HgY (space group Pm-3m), -2% biaxial strain in the (001) plane by DFT (PBEsol) (remark: doubtful: differences from other cells or methods may come from unequal k-meshes, smearings or other settings; without LO-TO splitting) -> maximum zone-center phonon frequency (no LO-TO splitting) 106 cm-1
MoWTe4 (space group P-6m2) by rev-vdW-DF2 (remark: doubtful) -> harmonic average of the effective mass of holes over crystal directions 1.444 m_0
lutetium(III) fluoride (space group P-3m1) by DFT (PBEsol) -> mass per unit volume 7.298 g cm⁻³ [experimental value: LuF3 (orthorhombic, Pnma): density = 8.3 g/cm³ (298 K)]
TaNb2MoCo8 (space group P-4m2) by DFT (PBE) -> D(E) averaged from about 0.4 eV below to about 0.4 eV above EF 1.547 states/eV per atom, spin polarization near the Fermi level -13.46 %, maximum local spin moment 0.585 μB
disilicon dinitride oxide (space group Imm2) by DFT (PBEsol) -> ε(0) 6 [experimental value: Si2N2O (Cmc21): static permittivity = 6.17 (dielectric measurement at 1 MHz)]
CoNiRuSi₆ (space group P3m1), +1.5% shear strain between [11-20] and [0001] by DFT (PBEsol) -> average nearest-neighbor distance 2.318 angstrom, minimum first-shell distance around Si 2.264 angstrom, largest Si–ligand distance in the first coordination shell 2.916 angstrom
tetrachlorostannane (space group P2/c) by rVV10 -> volume 27 Å³/atom
Mn₂O₇Y₂ (space group Fd-3m) by PBE+U -> net magnetization 0.5 μB per atom [experimental value: saturation moment per atom = 0.4818 μB (powder, 5 K, magnetization versus field)]
TaTiAl2 (space group I4/mmm) by PET-OMAD-S (machine-learned potential) -> lowest zone-center optical phonon frequency (negative if imaginary) 154.4 cm-1
Li4AgBr5 (space group I4/mmm), at 0.5 GPa by DFT (PBE) -> relative change in volume ΔV/V0 -1.687 %
C₂SiTi (space group P3m1), -2.4% biaxial strain in the (0001) plane by RPBE (remark: doubtful) -> electron band mass 0.41 m_0
silicon(IV) oxide (space group C2/c) by DFT (PBEsol) -> electron band mass 0.55 m_0 [experimental value: SiO2 (amorphous): electron mass = 0.5 m_e (film, tunnelling effective mass, thermally grown thin oxide, Fowler-Nordheim tunnelling)]
C₂MoSi (space group P3m1), at 8 GPa by DFT (PBE) -> D(E) averaged from about 0.4 eV below to about 0.4 eV above EF 0.386 states/eV per atom
Fe₂Ni₈PdPt (space group Pm), -4.5% uniaxial strain along [001] by DFT (PBE) -> lattice parameter along the a axis 5.114 angstrom, lattice parameter b 3.699 angstrom, c lattice constant 7.743 angstrom, mass per unit volume 10.37 g cm⁻³, average nearest-neighbor distance 2.423 angstrom, minimum first-shell distance around Pt 2.512 angstrom
CoRuAl2 (space group P4/mmm) by DFT (PBE) -> lowest zone-center optical phonon frequency (negative if imaginary) 173.3 cm-1
O₆SnSr₂Ti (space group P4/mmm), on the lattice of Sr2SnZrO6 by DFT (PBE) -> average nearest-neighbor distance 2.200 angstrom, average distance from the Ti site to its 6 nearest neighbors 2.041 angstrom
IrNiRu₂ (space group P3m1) by DFT (PBE) -> lowest zone-center optical phonon frequency (negative if imaginary) 104.4 cm-1
Ge₂O₆SnTi (space group P4/mmm) by SevenNet-l3i5 (machine-learned potential) (remark: without LO-TO splitting) -> maximum zone-center phonon frequency (no LO-TO splitting) 867 cm-1
ordered Li₀.₅K₀.₅Br (space group P4/mmm) by DFT (PBE) -> volume 27 Å³/atom
NbO₆Rb₂Sb (space group Fm-3m) by PET-OMAD-S (machine-learned potential) -> Hill-averaged shear modulus GH 111.4 GPa, Young's modulus (Voigt–Reuss–Hill average) 273.4 GPa, stiffness matrix element C11 343.6 GPa, stiffness matrix element C12 78.54 GPa, stiffness matrix element C44 99.23 GPa, Poisson's ratio (Voigt–Reuss–Hill average) 0.227
CuFe (space group P-6m2), -1% biaxial strain in the (10-10) plane by DFT (PBEsol) -> volume 11 Å³/atom
δ′-niobium(III) nitride, started as NiAs type by AM05 -> total density of states (TDOS) at EF 0.287 states/eV per atom, average Fermi velocity 4.530 10⁵ m/s, total-energy difference E − E_P63/mmc 122.3 meV per atom
caesium lithium molybdate (space group I-4) by DFT (PBE) -> lowest zone-center optical phonon frequency (negative if imaginary) 36.04 cm-1, orientationally averaged electronic relative permittivity εr,∞ 2.568 [experimental value: CsLiMoO4 (F-43m): electronic permittivity = 2.47 (from refractive indices by prism coupling, on a single crystal)]
As₄Mo₃Ta (space group P-6m2) by DFT (PBE) -> D(E) averaged from about 0.4 eV below to about 0.4 eV above EF 0.445 states/eV per atom, total energy with respect to the Pmm2-ordered phase -11.51 meV per atom